Computed values

trigonal CCrTaV in P-3m1 | PET-OMat-S (machine-learned potential) | ΔEf -0.13 eV atom⁻¹
orthorhombic AlCoRuTa in Pmmm | DFT-r2SCAN (remark: doubtful: it includes the strain energy of another functional's geometry) | ΔEf -0.51 eV atom⁻¹
tetragonal LaNbO4 in P-4m2 | DFT-r2SCAN | ΔEf -3.05 eV atom⁻¹
rhombohedral C5Nb4W in R-3m | DFT-PBE | ΔEf -0.45 eV atom⁻¹
GeSnO2 in P4mm | DFT (LDA) (remark: doubtful: it includes the strain energy of another functional's geometry) | ΔEf -1.41 eV atom⁻¹
Co2MnFe3O8 in R-3m | PBE+U | ΔEf -1.66 eV atom⁻¹
monoclinic In2N7Sc5 in C2/m, 38% unlike-species pairs, C2/m ordering | DFT-PBE | ΔEf -1.23 eV atom⁻¹
monoclinic Pt4SSe4Te3 in Cm | r2SCAN+rVV10 (remark: doubtful: it includes the strain energy of another functional's geometry) | ΔEf -0.41 eV atom⁻¹
monoclinic InSn in C2/m | MACE-MPA-0 (machine-learned potential) (remark: doubtful) | ΔEf 0.02 eV atom⁻¹
tetragonal Au2Sc in I4/mmm | LAK (remark: doubtful: it includes the strain energy of another functional's geometry) | ΔEf -0.74 eV atom⁻¹; vs experiment: formation enthalpy -250.2 kJ/mol, or -0.8644 eV/atom (high-temperature direct synthesis calorimetry)
monoclinic ordered Si0.5Ge2.5P4 in Pm | DFT (LDA) | ΔEf 0.21 eV atom⁻¹
tetragonal Au3Co3Ru2 in P4mm | DFT-PBEsol | ΔEf 0.33 eV atom⁻¹
Ga4PAsSb2 in R3m | SevenNet-l3i5 (machine-learned potential) | ΔEf -0.22 eV atom⁻¹
cubic Ag3Sb in Pm-3m | r2SCAN+rVV10 (remark: doubtful: it includes the strain energy of another functional's geometry) | ΔEf 0.05 eV atom⁻¹; vs experiment: Ag3Sb (Pmm2): formation enthalpy 0.002928 eV/atom (powder, EMF of galvanic cells against temperature)
monoclinic S2Se2TaW in Pm | PET-OMat-S (machine-learned potential) (remark: doubtful: it includes the strain energy of another functional's geometry) | ΔEf -0.79 eV atom⁻¹
WMoS3Se in P3m1 | DFT (LDA) | ΔEf -1.00 eV atom⁻¹
rutile-type PdF2 in P42/mnm | DFT-PBE (remark: doubtful: it includes the strain energy of another functional's geometry) | ΔEf -1.04 eV atom⁻¹; vs experiment: formation enthalpy -495 kJ/mol (at 298 K, by solution calorimetry)
Al4Se3S in P3m1 | PBE+D3(BJ) | ΔEf -0.71 eV atom⁻¹
orthorhombic Cu6TaTi in Pmm2 | DFT-PBEsol | ΔEf -0.02 eV atom⁻¹
NbN in P63mc | DFT-PBEsol | ΔEf -0.91 eV atom⁻¹; vs experiment: NbN (phase not stated): formation enthalpy -237.7 kJ/mol (298 K)
MoSi2-type Ti2Pd in I4/mmm | rev-vdW-DF2 | ΔEf -0.46 eV atom⁻¹
SnSeTe in P-3m1 | DFT-PBE (remark: doubtful: it includes the strain energy of another functional's geometry) | ΔEf -0.11 eV atom⁻¹
Ge3N4 in I-43d | PET-OMat-S+D3(BJ) (machine-learned potential) | ΔEf -0.17 eV atom⁻¹; vs experiment: Ge3N4 (phase not stated): formation enthalpy -15.7 kcal/mol (298 K)
monoclinic HfO2 | MS2 (remark: doubtful: it includes the strain energy of another functional's geometry) | ΔEf -3.53 eV atom⁻¹; vs experiment: formation enthalpy -1145 kJ/mol (298 K, Barin thermochemical tables)